Q: What does rigid-ion Morse (force field) give for rhombohedral Mg2TiGeO6 (R3, no. 146)?
A: The volume per atom is 10.2 Å³/atom.

Q: What does DFT (PBEsol) give for tetragonal ordered Ba0.25Ca0.75S (P4/mmm, no. 123) (P = 2 GPa)?
A: The volume per atom is 24.3 Å³/atom.

Task: estimate the DFT (r2SCAN) result for hexagonal SnCuP (P-62m, no. 189).
Answer: volume per atom 17.9 Å³/atom

Task: estimate the DFT (r2SCAN) result for orthorhombic ordered In0.25Ga0.75As0.5P0.5 (Amm2, no. 38).
Answer: volume per atom 22.8 Å³/atom

Q: What does vdW-DF-C09 give for cubic Sc3MgO (Pm-3m, no. 221)?
A: The volume per atom is 17.7 Å³/atom.

Task: estimate the HSE06+D3(BJ) result for Mo2S2SeTe (Cm) (-1% biaxial strain in the (100) plane).
Answer: volume per atom 18.3 Å³/atom

Q: What does BEEF-vdW give for tetragonal Ga2GeSe (I-42d, no. 122)?
A: The volume per atom is 25.5 Å³/atom.

Task: estimate the MS-PBEl result for vacancy-ordered double perovskite Cs2SnBr6 (Fm-3m).
Answer: volume per atom 42.2 Å³/atom

Task: estimate the DFT (LDA) result for rhombohedral Ga4BP4Sb (R3m, no. 160) (P = 12 GPa).
Answer: volume per atom 17.4 Å³/atom

Q: What does DFT (r2SCAN) give for rhombohedral Ba3La4O9 (R-3, no. 148)?
A: The volume per atom is 19.9 Å³/atom.

Task: estimate the HSE06+D3(BJ) result for rhombohedral Hf5C (R-3m, no. 166).
Answer: volume per atom 19.0 Å³/atom

Task: estimate the DFT (PBEsol) result for tetragonal SrGa2B2N (I4/mmm, no. 139).
Answer: volume per atom 13.2 Å³/atom

Task: estimate the DFT (r2SCAN) result for trigonal Sc3As2S (P-3m1, no. 164) (biaxial ε∥ = +2.4%, (0001) plane).
Answer: volume per atom 20.2 Å³/atom

Q: What does DFT (PBEsol) give for hexagonal NaAgF2 (P6_3/mmc, no. 194)?
A: The volume per atom is 13.2 Å³/atom.

Q: What does SevenNet-0 (machine-learned potential) give for hexagonal MnSi2 (P6_422, no. 181)?
A: The volume per atom is 11.6 Å³/atom.

Q: What does HSE12s give for Y2TeSe (R3m) (+1.5% uniaxial strain along [11-20])?
A: The volume per atom is 26.4 Å³/atom.

Q: What does MACE-MPA-0 (machine-learned potential) give for rhombohedral YOH (R-3m, no. 166)?
A: The volume per atom is 12.8 Å³/atom.

Q: What does DFT (r2SCAN) give for hexagonal Mg2Ga (P-62m, no. 189)?
A: The volume per atom is 19.6 Å³/atom.
Experiment gives Mg2Ga (P-62c) a volume of 20.15 Å³/atom (diffraction).

Task: estimate the DFT (PBEsol) result for tetragonal AuCu (I4_1/amd, no. 141).
Answer: volume per atom 14.3 Å³/atom
In the lab, AuCu (P4/mmm) shows a volume of 14.39 Å³/atom (diffraction).

Q: What does DFT (PBEsol) give for NaSnP (P3m1)?
A: The volume per atom is 25.3 Å³/atom.

Q: What does DFT (PBEsol) give for SrRh2P2 (P3221)?
A: The volume per atom is 18.0 Å³/atom.

Task: estimate the DFT (PBEsol) result for FrYTe2 (P63/mmc).
Answer: volume per atom 38.5 Å³/atom

Task: estimate the DFT (PBEsol) result for Na2SnGeCl6 (R3).
Answer: volume per atom 27.6 Å³/atom

Q: What does DFT (r2SCAN) give for 6H-SiC (P63mc) (+3% biaxial strain in the (11-20) plane)?
A: The volume per atom is 10.9 Å³/atom.
When unstrained SiC (6-layer polytype, P63mc) is measured, the volume is 10.36 Å³/atom (diffraction).